Simulation summary

compound & symmetry & case & functional & remark & result & lab value \\
\hline
BiSbTe$_{3}$ & R$\bar{3}$m & ε = +3% along [1$\bar{1}$00], all other strain components zero & PET-OMAD-S+D3(BJ) (machine-learned potential) & - & strain energy 5.496 meV per atom; σ (uniaxial, tension positive) 1.837 GPa & - \\
SSe$_{2}$Sn$_{4}$Te & Pmmm & - & DFT-PBEsol & - & volumetric mass density 6.156 g/cm^3; average nearest-neighbor distance 2.935 angstrom; unit-cell parameter a 4.217 angstrom; unit-cell edge length b 6.021 angstrom; length of lattice vector c 8.419 angstrom; Sn-site bond length averaged over the 6 nearest neighbours 2.991 angstrom & - \\
CoCuTa$_{2}$ & Amm2 & - & DFT-PBE & - & DOS near E$_{F}$ (about ±0.2 eV) 0.966 states/eV per atom; mean carrier speed at the Fermi energy 1.914 10⁵ m/s & - \\
NiO$_{4}$Pt & - & nanosheet, in-plane strain: +4%, biaxial & DFT-r2SCAN & - & VBM depth below vacuum 7.65 eV & - \\
Ga$_{4}$N$_{3}$P & Amm2 & - & DFT-PBEsol & - & cell volume per atom 13.4 Å³/atom & - \\
Ga$_{3}$N$_{4}$Y & P3m1 & - & PET-OMat-S (machine-learned potential) & - & cell volume per atom 13.3 Å³/atom & - \\
GeSn3O8 & P3 & - & RPBE & - & cell volume per atom 23.3 Å³/atom & - \\
Ge$_{4}$SSe$_{2}$Te & Pm & Pm configuration, 44% heteroatomic pairs & rev-vdW-DF2 & - & unit-cell parameter a 4.481 angstrom; unit-cell edge length b 3.911 angstrom; length of lattice vector c 11.00 angstrom; volumetric mass density 5.240 g/cm^3; average nearest-neighbor distance 2.560 angstrom & - \\
GeHfN$_{8}$Si$_{4}$ & Pm & +2.25% uniaxial strain parallel to [010] & HSE06@PBE & - & calculated electronic band gap 4.07 eV & - \\
AgIn & P$\bar{3}$m1 & (0001) in-plane biaxial strain of +3%, no out-of-plane cell relaxation & DFT-PBEsol & doubtful: the k-mesh, or the interpolation on it, may be too coarse & DOS near E$_{F}$ (about ±0.2 eV) 0.374 states/eV per atom; mean carrier speed at the Fermi energy 9.272 10⁵ m/s & - \\
GeNiSi & F$\bar{4}$3m & biaxially strained by +2% in the (001) plane & DFT-PBEsol & - & volumetric mass density 6.141 g/cm^3; average nearest-neighbor distance 2.411 angstrom; shortest bond length from Ge to its first coordination sphere 2.411 angstrom; maximum distance from Ge to its first-shell neighbors 2.411 angstrom; strain along the (001) plane normal -2.459 % & - \\
stishovite (O$_{2}$Si) & - & shear strain of +6.75% between the [001] and [110] directions & DFT-PBE & doubtful: the differences between the cells may be largely numerical noise or rounding & reciprocal of the direction-averaged inverse hole effective mass 1.281 m0 & - \\
O$_{2}$PbZn & P4mm & -1% uniaxial strain parallel to [100] & rev-vdW-DF2 & - & strain energy 0.021 meV per atom; σ (uniaxial, tension positive) -0.052 GPa & - \\
HfPtSe$_{2}$Te$_{2}$ & - & nanosheet, in-plane strain: +1.5%, biaxial & DFT (LDA) & doubtful & conduction band minimum below the vacuum level 4.86 eV & - \\
Ag$_{3}$Sn & Fm$\bar{3}$m & - & PW91 & - & DOS near E$_{F}$ (about ±0.2 eV) 0.221 states/eV per atom; mean carrier speed at the Fermi energy 11.55 10⁵ m/s & - \\
zinc-blende ClCu & - & +1% uniaxial strain parallel to [001] & GFN1-xTB (tight binding) & - & cell volume per atom 20.9 Å³/atom & unstrained ClCu (F-43m): volume 19.90 Å³/atom (diffraction) \\
Hg$_{4}$MnO$_{5}$ & P3m1 & - & PBE+U & - & cell volume per atom 17.6 Å³/atom & - \\
Al$_{6}$CuIr & P$\bar{6}$m2 & - & DFT (LDA) & - & ΔH$_{f}$ -0.31 eV atom⁻¹ & - \\
AsIMo & Pnma & biaxially strained by +0.5% in the (001) plane & optB88-vdW & - & DOS near E$_{F}$ (about ±0.4 eV) 0.605 states/eV per atom & - \\
ordered Sn$_{2.5}$Ge$_{0.5}$C$_{2}$ & Imm2 & - & PET-OMat-S (machine-learned potential) & - & Voigt–Reuss–Hill shear modulus 61.20 GPa; E$_{Hill}$ 150.4 GPa; Voigt-Reuss-Hill Poisson ratio ν$_{VRH}$ 0.229; empirical-model Hv 9.241 GPa; longitudinal wave velocity of the polycrystalline aggregate 5.217 km/s; polycrystalline transverse sound velocity 3.092 km/s & - \\
CN$_{4}$Si$_{2}$ & Aea2 & - & DFT-PBE & doubtful: it includes the strain energy of another functional's geometry & ΔH$_{f}$ -0.63 eV atom⁻¹ & - \\
bcc K & - & - & DFT (LDA) & - & DOS near E$_{F}$ (about ±0.2 eV) 0.728 states/eV per atom; mean carrier speed at the Fermi energy 8.110 10⁵ m/s; Voigt–Reuss–Hill shear modulus 1.41 GPa; E$_{Hill}$ 3.84 GPa; C$_{11}$ 4.99 GPa; C$_{12}$ 4.25 GPa & shear modulus 1.3 GPa (bcc), Young's modulus 3.4 GPa, C11 3.7 GPa (cubic, single crystal, 295 K), C12 3.15 GPa (bcc, single crystal, 295 K, adiabatic) \\
rhombohedral BaO$_{3}$Ti & - & at a pressure of 12 GPa & DFT-PBE & - & calculated electronic band gap 1.99 eV & BaO3Ti (P4mm): band gap 3.2 eV (undoped) \\
zinc-blende MgO & - & - & DFT-r2SCAN & - & Voigt–Reuss–Hill shear modulus 46.35 GPa; E$_{Hill}$ 124.3 GPa; C$_{11}$ 158.3 GPa; C$_{12}$ 115.6 GPa; C$_{44}$ 77.34 GPa & MgO (Fm-3m): Young's modulus 294.7 GPa (ceramic, 298 K, density 3.506 g/cm3); MgO (periclase, Fm-3m): shear modulus 130.3 GPa (298 K) \\
CdCu$_{2}$O$_{4}$Sn & P$\bar{3}$m1 & shear strain of +3.6% between the [1$\bar{1}$00] and [11$\bar{2}$0] directions & MACE-MPA-0 (machine-learned potential) & - & strain energy 2.171 meV per atom; shear stress 1.291 GPa & - \\
GeSb$_{2}$SeTe$_{3}$ & R3m & ε = -2.25% along [11$\bar{2}$0], all other strain components zero & optB88-vdW & - & strain energy 3.947 meV per atom; σ (uniaxial, tension positive) -1.833 GPa & - \\
antifluorite Rb$_{2}$Se & - & biaxially strained by +0.8% in the (110) plane & PBE0@PBE & - & calculated min. direct gap 3.563 eV & - \\
CrHV & Cm & biaxially strained by +3% in the (001) plane & DFT-PBE & - & calculated electronic band gap 0.00 eV & - \\
AlBiO$_{3}$ & R3m & - & DFT-PBE & - & reciprocal of the direction-averaged inverse hole effective mass 1.406 m0 & - \\
Co$_{2}$PdPt & Pmmm & - & DFT (LDA) & - & DOS near E$_{F}$ (about ±0.2 eV) 1.280 states/eV per atom; mean carrier speed at the Fermi energy 2.884 10⁵ m/s; spin polarization P close to the Fermi level -70.58 %; highest spin moment of any atom 1.882 μB & - \\
ordered Ge$_{0.5}$Si$_{0.5}$O$_{2}$ & P6$_{3}$mc & - & DFT-r2SCAN & doubtful & reciprocal of the direction-averaged inverse hole effective mass 1.847 m0 & - \\
BaCa$_{2}$OPb & P4/mmm & (100) in-plane biaxial strain of +1%, no out-of-plane cell relaxation & DFT-PBE & without LO-TO splitting & highest Γ-point phonon frequency 267 1/cm & - \\